DFT results

We ran GW (G₀W₀@PBE) on TiSi (titanium silicide) in Cmmm, #65 (+0.5% uniaxial strain along [001]) and found that its calculated band gap is 0.00 eV. In the lab, unstrained TiSi (Pnma) shows a band gap of 0 eV (metallic, no gap).

When β-O$_{2}$Pb (-0.5% biaxial strain in the (110) plane) is calculated with r²SCAN, the calculated band gap is 0.00 eV. Measurements on unstrained O2Pb (β, P42/mnm) find an optical gap of 1.7 eV.

When Al$_{5}$Bi$_{3}$Ga$_{2}$N$_{4}$ in R3m, #160 is calculated with PBEsol, the density of states within about 0.4 eV of the Fermi level is 0.228 states/eV per atom.

We ran HSE12s on MnIrP (manganese iridium phosphide) in P-62m, #189 (remark: doubtful) and found that its volume is 14.2 Å³ per atom.

We ran r2SCAN+SOC on CrRu$_{3}$ intermetallic in Pm-3m, #221 and found that its density of states within about 0.2 eV of the Fermi level is 0.996 states/eV per atom.

When GaSnBi intermetallic in I4mm, #107 (+1% biaxial strain in the (100) plane) is calculated with r²SCAN, the volume is 26.0 Å³ per atom.

When Co$_{3}$PdNi$_{2}$ intermetallic in P2/m, #10 is calculated with HSE06, the calculated band gap is 0.00 eV.

We ran vdW-DF on AuZnI3 in C2/m, monoclinic and found that its mean electron effective mass is 0.18 electron masses.

When 1T-Li$_{2}$NiO$_{2}$ (spins parallel) is calculated with HSE06, the net magnetic moment is 0.40 μB per atom.

When Ba$_{3}$Cu$_{2}$O$_{5}$S$_{2}$Sc$_{2}$ in I4/mmm, #139 (+0.5% biaxial strain in the (110) plane) is calculated with r²SCAN, the calculated band gap is 2.02 eV. When unstrained Ba3Cu2O5S2Sc2 (I4/mmm) is measured, the band gap is 3.27 eV (powder, diffuse reflectance).

When BaBrHSe in P6$_{3}$mc, #186 is calculated with SevenNet-l3i5 (machine-learned potential), the formation energy is -1.33 eV per atom.

When Sc$_{4}$Ru$_{3}$Pd intermetallic in Cmmm, #65 is calculated with rSCAN, the calculated band gap is 0.00 eV.